DFT results

Task: estimate the PBE+D3 result for Cs2CuNbSe4 in Fddd.
Answer: length of lattice vector a 5.759 angstrom, b-axis lattice constant 14.476 angstrom and unit cell dimension c 25.153 angstrom
In experiments on it, a = 5.804, b = 14.486, c = 25.418 Å (293 K, diffraction, on the paper's own axes).

Task: estimate the BEEF-vdW result for HoAu3 in Pmmn, orthorhombic.
Answer: length of lattice vector a 5.061 angstrom, b-axis lattice constant 6.265 angstrom and unit cell dimension c 5.196 angstrom
Measurements on it find a = 4.966, b = 6.06, c = 5.086 Å (diffraction, on the paper's own axes).

Task: estimate the PBE+D3 result for full-Heusler Ni2HfSn in Fm-3m.
Answer: length of lattice vector a 6.219 angstrom
Experiment gives it a = 6.24 Å (diffraction).

Q: What does SCAN give for rock-salt CsH?
A: The length of lattice vector a is 6.351 angstrom.
Experimentally, it has a = 6.38 Å (NaCl type (B1)).